First-principles data

Calculations on the neutral point defect Oᵢ in Hg₂Zn₂OF₆ [Fd3̄m] (relative to the pure elements, supercell of 44 atoms) with PBEsol yield a formation enthalpy of 0.71 eV.

Calculations on LaScAl₂(110) surface [P4/mmm] (10.0 Å thick film) with PBEsol yield a γ_surf of 1.10 J/m2.

With r2SCAN+SOC, we obtain for ZrCu3 [P63/mmc] an atomic volume of 14.5 Å³ per atom.

Calculations on VWTaC₃ [P3m1] with r²SCAN yield a lattice parameter along the a axis of 3.069 Å and a c lattice constant of 7.484 Å.

Calculations on La substituting for Nb in KNbO3 [Pm] (1 in 6) with sX-LDA yield a computed max. energy gap near EF of 1.382 eV, a computed HOMO-LUMO energy gap ΔEHL of 0.803 eV, a net spin magnetization integrated over the cell of 2 μ_B and a largest single-site spin moment (m_max) of 0.808 μ_B.

Calculations on TaNb₄Ge₃(101) surface [I4/mcm] (9.1 Å thick film) with r²SCAN yield a N(E) within ~0.2 eV of EF of 0.552 states/eV per atom.

With PBEsol, we obtain for gamma-TiAl [P4/mmm] a N(E) within ~0.4 eV of EF of 0.895 states/eV per atom.

Calculations on the (010) surface of CsCuAs [C2/m] (6.2 Å film) with r²SCAN yield a CBM depth below vacuum of 2.93 eV.

Calculations on the point defect Mg_Ga in InGaAl₂O₆ [R3m] (substitution level 1/4) with r2SCAN+rVV10 yield a net spin magnetization integrated over the cell of 0.994 μ_B and a largest single-site spin moment (m_max) of 0.456 μ_B.

With r²SCAN, we obtain for the (100) surface of NbPd2 [I4/mmm] (5.0 Å film) a mean nearest-neighbor separation of 2.630 Å, a distance between the top and bottom atomic planes of the slab of 3.364 Å and a minimum atomic pair distance r_min of 2.501 Å.

Calculations on the neutral point defect V_Ni in Fe₃PtNi₄ [Pmmm] (relative to the pure elements, supercell of 32 atoms) with PBEsol yield a formation enthalpy of 1.94 eV.

With rev-vdW-DF2, we obtain for Hf₄C₂AsTe(112̄0) surface [P6̄m2] (6.9 Å thick film) a N(E) within ~0.2 eV of EF of 0.508 states/eV per atom.

With r²SCAN, we obtain for the (010) surface of Bi3TeSe3 [P21/m] (4.0 Å film) a workfunction of 4.55 eV.

Calculations on MgTe [Pmmn] with BLYP yield an atomic volume of 39.0 Å³ per atom. In the lab, MgTe (P63mc) shows a volume of 33.00 Å³/atom (diffraction).

With AM05, we obtain for a neutral In-on-Ga antisite (site 1 of 2) in InGa3Al2N6 [P2] (24-atom cell, from the pure elements) (remark: doubtful: it includes the strain energy of another functional's geometry) a formation enthalpy of 1.71 eV.

Calculations on MgCdSSe [Cm] with HSE06 yield a lattice parameter along the a axis of 13.86 Å, a lattice constant b of 4.185 Å and a c lattice constant of 11.80 Å.

With HSE06, we obtain for the neutral point defect Se_Te (site 3 of 5) in ordered ZnSe₀.₃₇₅Te₀.₆₂₅ [Cm] (32-atom supercell) a computed max. energy gap near EF of 1.743 eV and a computed HOMO-LUMO energy gap ΔEHL of 1.743 eV.

With WC, we obtain for the neutral point defect Fᵢ in RuWO₅ [Pmma] (28-atom supercell) a N(E) within ~0.4 eV of EF of 0.217 states/eV per atom.

Calculations on ordered ZnS₀.₈Te₀.₂ [I4̄] with HISS yield a computed lowest direct band-gap energy E_dir of 3.353 eV and a directionally averaged hole effective mass (harmonic mean) of 0.438 m_0.

Calculations on a free-standing 2D crystal of LaI₃ [Cmcm] (3-layer) with MACE-MPA-0+D3(BJ) (machine-learned potential) yield an energy of cleavage of 0.26 J/m2.

Calculations on NaTbSe₂(112̄0) surface [R3̄m] (8.2 Å thick film) with HSE06 yield a largest single-site spin moment (m_max) of 5.918 μ_B.

With MACE-MPA-0 (machine-learned potential), we obtain for the point defect Ru_Rh in Rh₂CuSi [Fm3̄m] (substitution level 1/16) a substitutional energy of 0.61 eV.

Calculations on V₆MnCo [P4/mmm] with PBEsol yield a N(E) within ~0.4 eV of EF of 0.857 states/eV per atom.

With optPBE-vdW, we obtain for Y2PoTe [P4/mmm] an atomic volume of 30.9 Å³ per atom.